Compound & Space group & Case & Theory & Result & measured \\
\hline
ordered Ba$_{0.5}$Ca$_{1.5}$Ge & Pmc2$_1$ & - & r²SCAN & hole mass (harmonic mean over directions) 0.437 m_e & - \\
ReCa$_3$O$_6$ & P2$_1$/c & Nb$_{\mathrm{Re}}$ center, 1 in 4 & r²SCAN & lattice constant a 5.533 Å; lattice constant b 5.817 Å; lattice constant c 9.726 Å; mean distance from the doped site to its 6 nearest neighbours 1.996 Å; change in volume per atom 0.545 % & - \\
NbZr$_2$ & P4/nmm & neutral V$_{\mathrm{Nb}}$ center, 24-atom cell & r2SCAN+SOC & density of states within about 0.4 eV of the Fermi level 1.333 states/eV per atom & - \\
NaAsS$_2$ & Cc & Cl$_{\mathrm{S}}$ center (4-fold site), 1 in 16 & SCAN & calculated widest gap near the Fermi level 0.766 eV; calculated gap between filled and empty levels 0.476 eV & undoped NaAsS2 (P21/c): band gap = 2.23 eV \\